First-principles data

Formula, Symmetry, System, Functional, Result, experiment
VIr, C2/m, -, vdW-DF3-opt2, density of states within about 0.4 eV of the Fermi level 1.094 states/eV per atom, -
ScInSnAl, P-1, -, DFT-r2SCAN, density of states within about 0.4 eV of the Fermi level 0.420 states/eV per atom, -
Nb4Co3Ir5, P2/m, -, DFT (LDA), density of states within about 0.4 eV of the Fermi level 1.348 states/eV per atom; largest spin moment on one atom 0.001 μB, -
In7N3As3Sb, Imm2, -1.6% uniaxial strain along [001], DFT-r2SCAN, "density of states within about 0.4 eV of the Fermi level 0.118 states/eV per atom; energy relative to the unstrained cell 0.814 meV/atom; uniaxial stress, positive in tension -0.651 GPa", -
PdAuNi2Sn8, I4/mmm, -, DFT-r2SCAN, density of states within about 0.4 eV of the Fermi level 0.395 states/eV per atom; highest zone-centre vibration of the computed cell 172.8 cm⁻¹; energy of mixing from PdNiSn4 and AuNiSn4 in the P4/mmm structure 0.767 meV/atom, -
Mn3Co5RuBi3, Imm2, -, DFT-HSE06, density of states within about 0.4 eV of the Fermi level 0.443 states/eV per atom; spin polarisation near the Fermi level -31.01 %; largest spin moment on one atom 4.167 μB; energy of mixing from MnRu2Bi and MnCo2Bi in the Fm-3m structure -11.20 meV/atom, -
ordered Hf0.5Ti0.5Ir3, Fm-3m, -, r2SCAN+rVV10, density of states within about 0.4 eV of the Fermi level 0.702 states/eV per atom; energy of mixing from TiIr3 and HfIr3 in the Pm-3m structure 15.20 meV/atom, -
Sn4PbGeSi2, I-4, -, GAM, density of states within about 0.4 eV of the Fermi level 0.100 states/eV per atom, -
Re2NiSn3, Cmmm, -, DFT-PBEsol, density of states within about 0.4 eV of the Fermi level 0.548 states/eV per atom; highest zone-centre vibration of the computed cell 223.2 cm⁻¹, -
FeO, Cmc21, on the lattice of CoO, DFT (LDA), density of states within about 0.4 eV of the Fermi level 1.185 states/eV per atom; largest spin moment on one atom 3.510 μB, "FeO (Fm-3m): ordered moment 4.03 μB (for Fe, for the composition Fe₀.₉₉O, at 8 K, by neutron diffraction, on a powder)"
In2ScTi5Ag4, I4/mmm, -, HISS, density of states within about 0.4 eV of the Fermi level 0.442 states/eV per atom; spin polarisation near the Fermi level 3.29 %; largest spin moment on one atom 1.631 μB, -
TaNbMn, Ima2, -, DFT-HSE06, density of states within about 0.4 eV of the Fermi level 0.698 states/eV per atom; highest zone-centre vibration of the computed cell 336.2 cm⁻¹; energy of mixing from Nb2Mn and Ta2Mn in the I4/mcm structure 279.1 meV/atom, -
SrNi2Si2N, Fmmm, -, DFT (LDA), density of states within about 0.4 eV of the Fermi level 0.355 states/eV per atom, -
Sr2CaCo3Si6, C2/m, -, optB86b-vdW, density of states within about 0.4 eV of the Fermi level 0.707 states/eV per atom, -
Y3InSc4Te4, I4mm, -, DFT-r2SCAN, density of states within about 0.4 eV of the Fermi level 0.849 states/eV per atom; highest zone-centre vibration of the computed cell 266.3 cm⁻¹, -
ordered Sn0.8Ge0.1Si0.1, I-4, -, HSE03, density of states within about 0.4 eV of the Fermi level 0.032 states/eV per atom; energy of mixing from Ge9Si and Sn9Si in the I-4 structure 10.21 meV/atom, -
ordered Sc0.5In0.5Zr2N3, C2/m, -, DFT-PBEsol, density of states within about 0.4 eV of the Fermi level 0.239 states/eV per atom; shear modulus (Hill average) 140.9 GPa; Young's modulus (Hill average) 353.0 GPa; highest zone-centre vibration of the computed cell 568.3 cm⁻¹; energy of mixing from ScZr2N3 and InZr2N3 in the P-3m1 structure 24.10 meV/atom; Poisson's ratio (Hill average) 0.252, -
Mg3Ta2NbPt6, Cmmm, -, DFT (LDA), density of states within about 0.4 eV of the Fermi level 0.393 states/eV per atom; energy of mixing from MgTaPt2 and MgNbPt2 in the P4/mmm structure -1.554 meV/atom, -
Au4Al2Sn3BiSb2, I-42m, on the lattice of Au4In2Sn3BiSb2, DFT-PBEsol, density of states within about 0.4 eV of the Fermi level 0.421 states/eV per atom, -
NiAs-type AlP, P63/mmc, -, DFT-PBEsol, density of states within about 0.4 eV of the Fermi level 0.199 states/eV per atom, -
ordered LuSi0.25Ge0.75S, I-42m, -, r2SCAN+SOC, density of states within about 0.4 eV of the Fermi level 0.258 states/eV per atom; energy of mixing from LuGeS and LuSiS in the P4/nmm structure 2.813 meV/atom, -
Mg2ZrIn5, C222, -, vdW-DF2, density of states within about 0.4 eV of the Fermi level 0.579 states/eV per atom, -
FeIr3, P4/mmm, -, LDA (VWN), density of states within about 0.4 eV of the Fermi level 1.125 states/eV per atom; largest spin moment on one atom 1.957 μB, -
Nb3MoW2Ru3Ni3, P-1, -, DFT-PBEsol, density of states within about 0.4 eV of the Fermi level 0.761 states/eV per atom; shear modulus (Hill average) 100.3 GPa; Young's modulus (Hill average) 267.2 GPa; highest zone-centre vibration of the computed cell 260.5 cm⁻¹; energy of mixing from NbMoRuNi and NbWRuNi in the Pmmm structure -0.896 meV/atom; Poisson's ratio (Hill average) 0.332, -